[r2SCAN+rVV10] C2H8FN4O4P (Cc, No. 9), -1.5% [001] uniaxial strain: average volume per atom = 8.9 A^3/atom [expt.: unstrained C2H8FN4O4P (Cc): volume = 9.40 Å³/atom (120 K, diffraction)]